Simulation summary

* sodium yttrium copper selenide Na3YCu2Se4 (space group Pmma, No. 51): DFT-HSE06 calculated smallest direct gap 1.65 eV, calculated density 4.65 g cm⁻³
* RbNbCl6 (space group C2/c): DFT-PBE calculated smallest direct gap 2.34 eV
* AgAsSe2 (space group Cc, No. 9): DFT-HSE06 calculated smallest direct gap 1.04 eV [experimental value: AgAsSe2 (rocksalt (B1), Fm-3m): band gap 0.9 eV]
* LiOH (space group P4/nmm, No. 129): DFT-HSE06 calculated smallest direct gap 5.94 eV
* europium iodide EuI2 (space group Pnma, No. 62): DFT-r2SCAN calculated smallest direct gap 1.41 eV
* RhO(OH) (space group P212121, No. 19): DFT-HSE06 calculated smallest direct gap 2.77 eV
* sodium iron iridium oxide NaFeIr2O8 (space group P2/c, No. 13): DFT-HSE06 calculated smallest direct gap 1.52 eV, calculated density 7.05 g cm⁻³
* Fe2SeS3 (space group Pm): DFT-HSE06 calculated smallest direct gap 2.39 eV
* BaGa2SiSe6 (space group P1): DFT-HSE06 calculated smallest direct gap 3.21 eV [experimental value: BaGa2SiSe6 (alloy, R3): band gap 2.88 eV]
* calcium europium aluminum oxide Ca2EuAlO5 (space group P4mm, No. 99): DFT-r2SCAN calculated smallest direct gap 0.18 eV
* NbI4Br (space group I4, No. 79): DFT-HSE06 calculated smallest direct gap 1.69 eV
* Ni2P2O7 (space group P-31m, No. 162): r2SCAN+U calculated smallest direct gap 4.19 eV
* lithium thallium sulfide LiTlS (space group P213, No. 198): DFT-HSE06 calculated smallest direct gap 2.72 eV
* lithium zinc vanadium oxide LiZnVO4 (space group I-4, No. 82): DFT-HSE06 calculated smallest direct gap 5.21 eV
* calcium copper zinc antimonide Ca2CuZn2Sb3 (space group P63/mmc, No. 194), spin polarisation off: DFT-HSE06 calculated smallest direct gap 0.23 eV, calculated density 5.32 g cm⁻³
* S2O3F4 (space group R3, No. 146): r2SCAN+D4 calculated smallest direct gap 4.71 eV